Computed values

Within HSE06, MgHg4S2Se3 [R3m] is found to have a calculated smallest direct gap of 0.349 eV.
Within LDA, TiS3 [P21/m] (remark: doubtful: the gap is so narrow that the bands may be crossed or inverted) is found to have a calculated smallest direct gap of 0.120 eV. Measurements on TiS3 (P21/m) find an optical gap of 1.0 eV (rounded literature value).
Within B3LYP, chalcopyrite ZnSnP2 [I-42d] (-1% biaxial strain in the (001) plane) is found to have a calculated smallest direct gap of 1.956 eV and a median energy of the optical transitions of 5.121 eV. When unstrained ZnSnP2 (I-42d) is measured, the band gap is 1.66 eV (298 K, direct).
BePb2SSe2 [No. 107] was studied in HSE06, where its calculated smallest direct gap equals 0.944 eV.
TeSe3O [No. 1] (+1.5% uniaxial strain along [010]) was studied in HSE06, where its calculated smallest direct gap equals 1.977 eV.
Within HSE06+D3(BJ), C16H10HgN4O2 [No. 2] (remark: doubtful: the cell isn't fully relaxed) is found to have a calculated smallest direct gap of 2.889 eV and a hole mass (harmonic mean over directions) of 1.553 m_e.
Within HSE06, NiGeO3 [R-3] (on the lattice of NiTiO3) (remark: doubtful: two programs disagree under PBEsol) is found to have a calculated smallest direct gap of 4.560 eV.
Within r2SCAN+rVV10, C7Br5N [No. 7] is found to have a calculated smallest direct gap of 2.990 eV.
Al3Ga5As8 [No. 160] was studied in PBEsol+D3, where its calculated smallest direct gap equals 0.865 eV.
Within HSE06, cadmium pyrotantalate [No. 12] is found to have a calculated smallest direct gap of 5.024 eV.
Within B3PW91, BiSbO2Se [No. 65] (-0.75% biaxial strain in the (001) plane) is found to have a calculated smallest direct gap of 2.087 eV.
CH3F2NOS [No. 2] (at 1 GPa) was studied in HSE06+D3(BJ), where its calculated smallest direct gap equals 6.876 eV.
Within HSE06, VCoSrBaO6 [No. 216] is found to have a calculated smallest direct gap of 2.635 eV.
Within HSE06@PBE, ZnHgCd2S4 [No. 6] (+3% biaxial strain in the (001) plane, other dimensions held) is found to have a calculated smallest direct gap of 1.539 eV.
GaAl3Cd2Te8 [No. 5] (on the lattice of Mg2Al3GaTe8) was studied in LDA, where its calculated smallest direct gap equals 1.460 eV.
Within PBEsol, wurtzite beryllia [No. 186] (-3.6% uniaxial strain along [1-100]) is found to have a calculated smallest direct gap of 7.487 eV. In experiments on unstrained BeO (P63mc), the band gap is 10.59 eV (ground-state structure, not zinc-blende).